Measurements on TiOCl (Pmmn) find a volume of 17.06 Å³/atom (diffraction).
Task: estimate the revTPSS result for titanium(III) oxide chloride (space group Pmmn, orthorhombic) (remark: it relaxed far from the starting structure).
Answer: V/N 20.2 Å³/atom

In the lab, Pd2MnSn (Fm-3m) shows a saturation moment per atom of 1.058 μB (saturation magnetisation).
Q: What does rev-vdW-DF2 give for Heusler Pd2MnSn?
A: The magnetization M is 1.03 μB per atom.